NbSe2Br2 (P-1, #2) / r2SCAN+D3(BJ)-ATM / cell volume per atom: 26.4 Å³/atom; vs experimental value: volume = 26.08 Å³/atom (diffraction)
MoTiSiGe3 (C2, #5) / HSE06 / cell volume per atom: 14.9 Å³/atom
ScSO (Cm, #8) / r2SCAN / cell volume per atom: 15.5 Å³/atom
Y3Ru2Ag (P4/mmm, #123) / r2SCAN / cell volume per atom: 21.0 Å³/atom